r²SCAN run on IrCo7 in R-3m finished: atomic volume = 11.5 Å^3/atom
PET-MAD-S 1.6 (machine-learned potential) run on RaSr₂PdO₅ in #71 finished: atomic volume = 15.6 Å^3/atom
GAM run on delta-Al₃Ni₂ finished: atomic volume = 13.7 Å^3/atom
r²SCAN+D3(BJ)-ATM run on TaNb₃W₅ in #44 finished: atomic volume = 16.6 Å^3/atom
PET-MAD-S 1.6 (machine-learned potential) run on Ti4Bi3Sb in R3 finished: atomic volume = 21.3 Å^3/atom
PET-OMat-S (machine-learned potential) run on NbNi in #51 finished: atomic volume = 14.4 Å^3/atom
PET-OMat-S (machine-learned potential) run on Ru₄IrRh₃Co₂ in #5 finished: atomic volume = 13.3 Å^3/atom
rVV10 run on ZrTe₃ in #11 finished: atomic volume = 30.6 Å^3/atom [lab value: volume = 28.95 Å³/atom (293 K, diffraction)]
GGA-PBEsol run on WPtAu in #129 finished: atomic volume = 15.9 Å^3/atom
r²SCAN run on AlVNb₂O₈ in #8 finished: atomic volume = 12.3 Å^3/atom
GGA-PBEsol run on InAl₂Ga₃PAs₅ in #8 finished: atomic volume = 23.2 Å^3/atom
PET-OMat-S (machine-learned potential) run on Tm₂Pd₂In in #127 finished: atomic volume = 21.6 Å^3/atom
GGA-PBEsol run on ordered PbSe₀.₇₅Te₀.₂₅ in #69 finished: atomic volume = 29.7 Å^3/atom
Stillinger-Weber (force field) run on HgZn4Se3Te2 in C2 finished: atomic volume = 26.0 Å^3/atom
GGA-PBEsol run on ZrNbNi₂Si₄ in #99 finished: atomic volume = 14.2 Å^3/atom
GGA-PBEsol run on SrZrO₃ in #74 finished: atomic volume = 13.8 Å^3/atom [lab value: SrZrO3 (Pnma): volume = 13.79 Å³/atom (diffraction)]